Task: estimate the DFT-PBEsol result for GdLaSi4 in I-4m2, tetragonal.
Answer: theoretical bandgap 0.00 eV

Task: estimate the r²SCAN+D3(BJ) result for ZnCdGaAl3O8 in R3m, rhombohedral.
Answer: effective mass of electrons 0.33 m_e

Task: estimate the rev-vdW-DF2 result for SnGeBi2Te5 in R3m, rhombohedral.
Answer: ΔEf -0.19 eV/atom

Task: estimate the LDA (VWN) result for Pb2SSe in Pmmn, orthorhombic (on the lattice of Sn2SSe) (remark: doubtful: the gap is so narrow that the bands may be crossed or inverted).
Answer: theoretical minimum direct energy gap 0.054 eV
In the lab, unstrained PbS0.5Se0.5 (alloy, Fm-3m) shows a band gap of 0.33 eV (300 K).

Task: estimate the DFT-PBE result for Li4Fe3CoO8 in R-3m, rhombohedral (+1% uniaxial strain along [0001], other dimensions held).
Answer: theoretical bandgap 0.00 eV

Task: estimate the DFT-PBEsol result for Ca2ZnP2 in I4/mmm, tetragonal.
Answer: ΔEf -0.83 eV/atom

Task: estimate the DFT-PBEsol result for CaMnBi2 in P4/nmm, tetragonal.
Answer: volume per atom 26.0 A^3/atom
Measurements on it find a volume of 28.05 Å³/atom (diffraction).

Task: estimate the DFT-PBEsol result for Mg2CdZnS4 in Pm, monoclinic.
Answer: theoretical bandgap 2.00 eV

Task: estimate the PET-OMat-S (machine-learned potential) result for MnFe2PdB2 in Cmm2, orthorhombic (+1% biaxial strain in the (100) plane).
Answer: strain energy per atom 1.923 meV/atom and average in-plane stress (tensile positive) 3.081 GPa

Q: What does DFT-PBEsol give for Zn3TlPAs2 in P-6m2, hexagonal (-1% biaxial strain in the (0001) plane)?
A: The mean density of states in a window of roughly ±0.2 eV centred on EF is 0.373 states/eV per atom and the strain energy per atom is 2.063 meV/atom.

Task: estimate the GFN1-xTB (tight binding) result for zinc-blende SiSn.
Answer: energy relative to the C222 phase 359.4 meV/atom

Task: estimate the SevenNet-0 (machine-learned potential) result for Cd2VAsO7 in C2/m (C2/m order with 100% unlike pairs).
Answer: bulk elastic modulus 85 GPa

Q: What does DFT (LDA) give for NbW2MoSi8 in P2/m?
A: The volume per atom is 13.4 A^3/atom.

Q: What does GFN1-xTB (tight binding) give for zinc-blende SiGe in F-43m?
A: The G_Hill is 39.33 GPa, the E_Hill is 100.7 GPa, the c11 is 114.7 GPa, the c12 is 57.27 GPa, the c44 is 48.56 GPa and the Hill-averaged Poisson ratio is 0.280.

Task: estimate the DFT-PBEsol result for Pb3S2Se in P-3m1.
Answer: ΔEf -0.55 eV/atom

Task: estimate the HSE06@PBE result for InGaPAs in Pm, monoclinic (-1.2% biaxial strain in the (100) plane).
Answer: theoretical bandgap 1.22 eV

Task: estimate the DFT-PBEsol result for GdTaO4 in P2/c (+2% biaxial strain in the (001) plane).
Answer: net magnetization 1.17 μB/atom
In experiments on unstrained GdTaO4 (C2/c), the saturation moment per atom is 1.147 μB (powder, saturating magnetisation at 2 K and 9 T).

Q: What does vdW-DF give for Ba2SrHfTi2O9 in Cmmm, orthorhombic?
A: The volume per atom is 13.8 A^3/atom.

Q: What does SevenNet-l3i5 (machine-learned potential) give for perovskite TiFeO3 in Pnma (+2% biaxial strain in the (100) plane) (remark: not the ground state)?
A: The strain energy per atom is 6.706 meV/atom and the average in-plane stress (tensile positive) is 5.165 GPa.

Q: What does DFT-PBE give for Ti4Fe2O in C2/m, monoclinic (remark: doubtful)?
A: The wavenumber of the lowest-lying optical phonon at the Brillouin zone centre (negative if imaginary) is 158.6 cm-1.

Q: What does DFT-PBEsol give for wurtzite AlP in P63mc, hexagonal (-1% biaxial strain in the (0001) plane)?
A: The strain energy per atom is 2.460 meV/atom and the average in-plane stress (tensile positive) is -1.939 GPa.

Task: estimate the MACE-MPA-0 (machine-learned potential) result for GaAlAsSb in R3m, rhombohedral (+1.6% biaxial strain in the (0001) plane).
Answer: wavenumber of the lowest-lying optical phonon at the Brillouin zone centre (negative if imaginary) 54.88 cm-1

Q: What does DFT-PBE give for PdNiIn in P4/nmm, tetragonal?
A: The mean density of states in a window of roughly ±0.2 eV centred on EF is 0.564 states/eV per atom.

Q: What does MACE-MPA-0+D3(BJ) (machine-learned potential) give for Zn2SnSiO6 in R3?
A: The G_Hill is 37.63 GPa, the E_Hill is 104.5 GPa, the c11 is 314.7 GPa, the c12 is 143.0 GPa, the c13 is 77.55 GPa and the c33 is 216.9 GPa.

Task: estimate the DFT (LDA) result for willemite-II Si3N4 in I-43d (remark: doubtful: it includes the strain energy of another functional's geometry).
Answer: ΔEf -1.43 eV/atom
In experiments on Si3N4 (phase not stated), the formation enthalpy is -787.8 kJ/mol (298.15 K).

Q: What does DFT (LDA) give for MgZn7S6Se2 in P3m1, trigonal (remark: doubtful: it includes the strain energy of another functional's geometry)?
A: The ΔEf is -0.90 eV/atom.

Q: What does rigid-ion Morse (force field) give for MgZnO2 in Pm (+1% biaxial strain in the (010) plane)?
A: The strain energy per atom is 1.040 meV/atom and the average in-plane stress (tensile positive) is 1.445 GPa.

Q: What does PBE+D3(BJ) give for PbZnSSe in P3m1, trigonal (-0.75% uniaxial strain along [1-100])?
A: The mean transverse normal strain is 0.207 %.

Task: estimate the DFT (r2SCAN) result for GaAlN2 in Pmn21, orthorhombic (remark: doubtful).
Answer: harmonic mean of the directional hole effective masses 0.848 m_e

Task: estimate the DFT-PBEsol result for HfSn2SiO8 in Cmm2.
Answer: volume per atom 11.1 A^3/atom

Q: What does MS2 give for LiAg3Pd2H4 in Amm2?
A: The theoretical bandgap is 0.00 eV.

Task: estimate the RPBE result for Re2CoSi in F-43m, cubic (on the lattice of Mn2CoSi).
Answer: mean density of states in a window of roughly ±0.2 eV centred on EF 0.709 states/eV per atom, average Fermi velocity 2.960 10⁵ m/s, near-EF spin polarization -16.91 % and highest spin moment of any atom 1.182 μ_B